La2PtAuAl6 (P4mm) was studied in r²SCAN, where its average volume per atom equals 20.6 Å3/atom. Within r²SCAN, BaPdCm2O5 (P4/mbm) is found to have an average volume per atom of 14.8 Å3/atom. Ca2Zn4SnGe3 (P-4m2) was studied in r²SCAN, where its average volume per atom equals 20.1 Å3/atom. PbCPH6Cl3 (#6) was studied in r2SCAN+rVV10, where its average volume per atom equals 15.9 Å3/atom. Within r²SCAN, Ba4Pt2Ga3 (#12) is found to have an average volume per atom of 30.1 Å3/atom. Bi2MnRuO8 (#65) was studied in r2SCAN+U, where its average volume per atom equals 12.5 Å3/atom. Within r²SCAN, La5CoPb3 (#193) is found to have an average volume per atom of 32.2 Å3/atom. Within r²SCAN, Ti5Ta2Nb2 (P-1) is found to have an average volume per atom of 17.6 Å3/atom. Fe2Co13 (#2) was studied in r²SCAN, where its average volume per atom equals 10.9 Å3/atom. In experiments on Ni3B (Pnma), the volume is 9.48 Å³/atom (293 K, diffraction). Ni3B (#62) was studied in r²SCAN, where its average volume per atom equals 9.2 Å3/atom. Within r²SCAN, Sc2NiGa (#123) is found to have an average volume per atom of 17.1 Å3/atom. Experiment gives Tm5Co4Si14 (P21/c) a volume of 15.85 Å³/atom (293 K, diffraction). Within r²SCAN, Tm5Co4Si14 (#14) is found to have an average volume per atom of 15.7 Å3/atom.